DFT results

monoclinic BiAuCo2 (P2_1), at 4 gigapascals | r2SCAN | DOS within ~0.2 eV of EF: 0.527 states/eV per atom | spin polarisation of the electronic states near the Fermi level: -49.18 % | largest on-site spin moment: 1.896 μ_B
scheelite HfGeO4 | PET-OMAD-S+D3(BJ) (machine-learned potential) | average volume per atom: 10.1 Å³/atom; vs expt.: volume 10.34 Å³/atom (diffraction)